{"compound": "BeAs2", "space_group": "C2/c", "method": "r2SCAN+rVV10", "formation energy [eV/atom]": -0.24}
{"compound": "MnHPO4", "space_group": "C2/c", "method": "r2SCAN+U", "formation energy [eV/atom]": -2.16}
{"compound": "MnFe2O4", "space_group": "R3m", "method": "HSE", "formation energy [eV/atom]": -1.82, "lab value": "MnFe2O4 (cubic, Fd-3m): formation enthalpy -1228.8 kJ/mol (298 K)"}
{"compound": "LiTlPo", "space_group": "Pnma", "method": "r²SCAN", "electronic permittivity by r2SCAN": 12.89}
{"compound": "cesium triborate", "space_group": "P212121", "method": "r2SCAN+rVV10", "magnetic moment [μB/atom]": 0.00}
{"compound": "Hf3BN", "space_group": "R-3m", "method": "r²SCAN", "formation energy [eV/atom]": -1.09}
{"compound": "corundum-type rhodium sesquioxide", "method": "r2SCAN+U", "density [g/cm³]": 7.97, "lab value": "density 8.2 g/cm³ (rhombohedral)"}
{"compound": "SiNF", "space_group": "P3m1", "method": "r2SCAN+rVV10", "volume [Å³/atom]": 11.3}
{"compound": "Cu2SnS3", "space_group": "C222", "method": "r2SCAN+rVV10", "magnetic moment [μB/atom]": 0.00}
{"compound": "TmCoNi2Be2", "space_group": "Cmmm", "method": "GGA-PBE", "shear modulus [GPa]": 82, "Young's modulus [GPa]": 207}
{"compound": "CaFe3Ti4O12", "space_group": "Im-3", "method": "GGA-PBE", "magnetic moment [μB/atom]": 0.00}
{"compound": "Rb2PtI2Br4", "space_group": "I4/mmm", "system": "gap: HSE06, wavelength: 589, thickness: 500", "method": "r2SCAN+rVV10 with independent particles and HSE06's gap", "electronic permittivity by independent particles": 4.98}
{"compound": "scandium(III) oxide", "space_group": "R-3c", "method": "GGA-PBE", "density [g/cm³]": 3.85, "cohesive energy [eV/atom]": 7.03, "lab value": "Sc2O3 (Ia-3): density 3.864 g/cm³ (powder, given as specific gravity), cohesive energy 7.03 eV per atom (with the zero-point motion left in, extrapolated to 0 K, from enthalpies of formation and atomisation)"}
{"compound": "Cu3PSeS3", "space_group": "Pmn21", "method": "r2SCAN+rVV10", "density [g/cm³]": 4.67, "energy above competing phases [meV/atom]": 13, "cohesive energy [eV/atom]": 3.80}
{"compound": "RbNaTe2", "space_group": "P63/mmc", "method": "HSE", "calculated least direct gap [eV]": 1.10}
{"compound": "Bi2MnTe3I2", "space_group": "R-3m", "method": "r2SCAN+rVV10", "largest atomic moment [μB]": 4.60, "magnetisation [T]": 0.21, "lead of parallel spins over the best other order [meV per magnetic atom]": 0.0}
{"compound": "Li2Mn4CdAs4", "space_group": "Pmm2", "method": "r²SCAN", "formation energy [eV/atom]": -0.54}
{"compound": "Sc2Ti2B5C", "space_group": "Cmcm", "system": "pair: Sc Ti", "method": "a learned potential", "cost of the cheapest exchange of two atoms by a learned potential [eV]": -0.49, "height of the lowest other order in a small cell by a learned potential [meV per atom]": -1}
{"compound": "NiTeO4", "space_group": "P21212", "method": "r2SCAN+U", "density [g/cm³]": 6.44}
{"compound": "Cs2YAlF6", "space_group": "R3m", "method": "r²SCAN", "formation energy [eV/atom]": -3.26}
{"compound": "KCuS", "space_group": "Pnma", "method": "GGA-PBE", "volume [Å³/atom]": 31.8}
{"compound": "Cu4Fe3O12", "space_group": "Im-3", "method": "r2SCAN+U", "magnetic moment [μB/atom]": 0.00}
{"compound": "Cu3O4", "space_group": "C2/m", "method": "r2SCAN+rVV10", "volume [Å³/atom]": 10.2}
{"compound": "LuTa4B5", "space_group": "Cmcm", "method": "GGA-PBE", "magnetic moment [μB/atom]": 0.00}
{"compound": "FeNbBr6", "space_group": "C2/m", "method": "r2SCAN+U", "remark": "the magnetic order is undecided", "largest atomic moment [μB]": 3.66, "magnetisation [T]": 0.23, "lead of parallel spins over the best other order [meV per magnetic atom]": 0.2}
{"compound": "manganese(III) oxyhydroxide", "space_group": "Pnma", "system": "double counting: following, kelvin: 600", "method": "PBEsol+DMFT at 600 K, paramagnetic", "paramagnet's gap by DMFT [eV]": 1.9, "paramagnet's largest lasting local moment along one axis by DMFT [μB]": 3.9, "largest instantaneous local moment along one axis by DMFT [μB]": 3.97}
{"compound": "Hg4O2BrF", "space_group": "P-1", "method": "HSE", "calculated band gap [eV]": 2.46}
{"compound": "Ni3In", "space_group": "Pm-3m", "method": "r²SCAN", "magnetic moment [μB/atom]": 0.23}
{"compound": "Mg2ZnMoO6", "space_group": "R3", "method": "r2SCANh", "calculated band gap [eV]": 3.37}
{"compound": "AgRuF8", "space_group": "P4/nmm", "method": "GGA-PBE", "formation energy [eV/atom]": -1.47}
{"compound": "TaPtSi", "space_group": "P-62m", "method": "GGA-PBE", "calculated band gap [eV]": 0.00}
{"compound": "TlCa2LuO5", "space_group": "C2/m", "method": "HSE", "calculated band gap [eV]": 2.85}